First-principles data

Crystal, Symmetry, System, Method, Remark, Result, experimental value
Ba3Ag2Sn2, "C2/m, No. 12", "(010) slab, slab thickness = 9.9 Å", r2SCAN, -, ⟨dNN⟩ 3.076 Å; extent of the slab's atomic coordinates along the surface normal 7.680 Å; minimum atomic pair distance r_min 2.789 Å, -
RuIr8, -, "(110) film, about 12 Å thick ({100} on the underlying cubic axes), with Co for the outermost Ir", HISS, -, calculated bandgap energy 0.00 eV, -
Y6SbP2Se3, "P-1, No. 2", "S-for-P substitution (SP), substitution level 1/6", BEEF-vdW, doubtful: it includes the strain energy of another functional's geometry, substitutional energy -0.47 eV, -
SrIrCoO6, "P312, No. 149", "(11-20) slab, slab thickness = 5.1 Å", PBEsol, -, electron affinity (EA) 5.57 eV, -
Nb3VAs4Te4, "C2, No. 5", -, HSE06, -, magnetization M 0.18 Bohr magnetons per atom, -
CsHSe, "R3m, No. 160", "Sb-for-Se substitution (SbSe), substitution level 1/16", HSE06, doubtful: the result may have an error that comes from the set-up or the analysis, maximum site-projected spin moment 0.515 Bohr magnetons, -
Cd4MnS4Se, I-4, "(100) surface, 13.8 Å film", HSE06, -, electron affinity (EA) 4.46 eV, -
TaOCl2Br, "C2/m, No. 12", "Te-for-Cl substitution (TeCl) (2-fold site), substitution level 1/12", rVV10, doubtful, calculated largest Eg near the Fermi energy 0.885 eV, -
Sc2Pd5Al, "Pbam, No. 55", "Co-for-Pd substitution (CoPd) (next to 2 Al, 7 Pd and 4 Sc), substitution level 1/20", LDA, -, mean density of states in a window of roughly ±0.4 eV centred on EF 0.518 states/eV per atom, -
Sr3Fe2O4Cl2, "I4/mmm, No. 139", -, PBEsol, -, mean density of states in a window of roughly ±0.4 eV centred on EF 0.377 states/eV per atom; spin polarization near the Fermi level -67.11 %; maximum site-projected spin moment 2.760 Bohr magnetons, ordered moment 2.82 μB (for Fe)
Si-III, -, "substitutional Mo (MoSi), substitution level 1/64", HSE06, "doubtful: a hybrid seldom loses a moment, so this one has probably kept a false state from its start", calculated highest occupied to lowest unoccupied eigenvalue gap 0.145 eV; total magnetization of the cell 0.000 Bohr magnetons; maximum site-projected spin moment 1.078 Bohr magnetons, -
BaCu2GaS4, "I-42m, No. 121", "neutral interstitial C (C_i), 32-atom supercell, elemental reference states", r²SCAN+SOC, doubtful: it includes the strain energy of another functional's geometry, ΔEf 2.77 eV, -
Zr5Cu2Al, "I4/mmm, No. 139", "(100) slab, slab thickness = 6.4 Å", HSEsol, -, mean density of states in a window of roughly ±0.2 eV centred on EF 0.727 states/eV per atom, -
Hf2NbSnS8, "P2/m, No. 10", -, optB88-vdW, -, mean density of states in a window of roughly ±0.4 eV centred on EF 0.283 states/eV per atom, -
CaPt2ZnSi, "P4/nmm, No. 129", "neutral Pt antisite on the Si site (PtSi), 30-atom supercell", SOGGA, -, mean density of states in a window of roughly ±0.4 eV centred on EF 0.433 states/eV per atom, -
CaScTiPt2, "I-4m2, No. 119", -, rev-vdW-DF2, -, enthalpy of formation -0.90 eV per atom, -